DFT results

Q: What does r2SCAN give for cubic MnSn in P2_13?
A: The magnetic moment is 1.77 μB/atom.

Task: estimate the HSE06 result for cubic Mn2CoSn in F-43m.
Answer: volume 15.2 Å³/atom

Q: What does LDA give for trigonal MgZn5O6 in P31m?
A: The electron effective mass is 0.20 m_e.

Task: estimate the LDA result for Ag2TlBSe4 in I-4.
Answer: volume 22.9 Å³/atom

Q: What does WC give for Y2TeSe in P4mm?
A: The density of states within about 0.2 eV of the Fermi level is 0.481 states/eV per atom and the mean Fermi velocity is 5.572 10⁵ m/s.

Q: What does PBEsol give for orthorhombic Zn3Al5 in Cmmm (remark: without LO-TO splitting)?
A: The highest zone-center phonon is 309 cm-1.

Q: What does r²SCAN+D3(BJ) give for cubic AlAu3 in Pm-3m?
A: The density of states within about 0.2 eV of the Fermi level is 0.297 states/eV per atom and the mean Fermi velocity is 11.85 10⁵ m/s.

Experiment gives LaZn2Al2 (I4/mmm) a volume of 20.29 Å³/atom (diffraction).
Q: What does HSE06 give for LaZn2Al2 in I4/mmm?
A: The volume is 20.0 Å³/atom.

Q: What does PBEsol give for rhombohedral Li4NCl in R-3m (+1% (0001) biaxial strain, out-of-plane dimension fixed)?
A: The mean distance to the nearest neighbour is 2.076 Å, the shortest distance from N to its first shell of neighbours is 1.903 Å and the longest distance from N to its first shell of neighbours is 2.118 Å.

Task: estimate the HLE17 result for LiTaRuPb in F-43m (remark: doubtful).
Answer: hole mass (harmonic mean over directions) 0.753 m_e

Q: What does SevenNet-l3i5 (machine-learned potential) give for zincblende Si0.5Ge0.5 (uniaxial strain ∥ [110]: +2.25%, transverse dimensions constant)?
A: The lowest optical phonon at the zone centre (negative if imaginary) is 324.2 cm⁻¹.

Task: estimate the r2SCAN result for MgTiAuZn in F-43m (on the lattice of MgZrAuZn).
Answer: density of states within about 0.2 eV of the Fermi level 0.532 states/eV per atom and mean Fermi velocity 4.030 10⁵ m/s

Task: estimate the N12-SX result for cubic ordered Zn0.75Cd0.25 in Pm-3m.
Answer: calculated band gap 0.00 eV

Q: What does PBEsol give for orthorhombic CaAl in Cmcm?
A: The bulk modulus is 37 GPa.

Q: What does PET-OMat-S (machine-learned potential) give for orthorhombic Co3MoN4 in Pmn2_1?
A: The formation energy is -0.04 eV/atom.

Q: What does r2SCAN give for rhombohedral LiOsF6 in R-3?
A: The magnetic moment is 0.38 μB/atom.